PBEsol predicts that a (1 0 0)-oriented tetragonal La2Fe2O3S2 surface [I4/mmm] (3.9 Å slab) has a maximum local spin moment of 3.233 μB. SOGGA gives the (11-20) surface of rhombohedral NdOF [R-3m] (3.9 Å film) a maximum local spin moment of 2.840 μB. r2SCAN gives BaCuCrTe3 [P21/m] a maximum local spin moment of 3.349 μB. r2SCAN+D3(BJ) predicts that Al substituting for C in Ba3RhC3N3 [P63/m] (1 in 12) has a maximum local spin moment of 0.031 μB. HSE06+D3(BJ) gives monoclinic VPt4S3Se7 [Cm] a maximum local spin moment of 1.868 μB. HSE06 gives rhombohedral RbCrF6 [R-3] a maximum local spin moment of 1.042 μB. BEEF-vdW gives a Ti_Bi center in monoclinic Bi2S3O12 [C2/c] (substituted fraction x = 1/4) (remark: doubtful: differences from other cells or methods may come from unequal k-meshes, smearings or other settings) a maximum local spin moment of 0.902 μB. LDA+U gives LiSrCuF6 [P312] a maximum local spin moment of 1.171 μB. r2SCAN gives monoclinic InCrGaF6 [C2] a maximum local spin moment of 3.320 μB. HSE03 gives tetragonal CrNiN2 [I-42d] (remark: doubtful) a maximum local spin moment of 1.984 μB. LDA predicts that tetragonal KMoPO5Cl [P4/nmm] has a maximum local spin moment of 0.785 μB. In the lab, KMoPO5Cl (C2/m) shows an ordered moment of 0.54 μB (for Mo, 1.5 K, neutron powder diffraction). rev-vdW-DF2 predicts that rhombohedral RuTlF6 [R-3] has a maximum local spin moment of 2.049 μB. HISS gives the (11-20) surface of MnNiF6 [R-3] (7.4 Å film) a maximum local spin moment of 2.747 μB. r2SCAN predicts that a Mo_Ta center in 1:2 ordered perovskite barium magnesium tantalate (substituted fraction x = 1/6) (remark: doubtful: differences from other cells or methods may come from unequal k-meshes, smearings or other settings) has a maximum local spin moment of 0.541 μB. Hartree-Fock gives a Bi_Cu center in rhombohedral ScCuO2 (substituted fraction x = 1/7) (remark: doubtful: differences from other cells or methods may come from unequal k-meshes, smearings or other settings) a maximum local spin moment of 0.328 μB. LDA predicts that the (10-10) surface of BaV2CoO8 [P-3] (4.5 Å film) has a maximum local spin moment of 0.745 μB.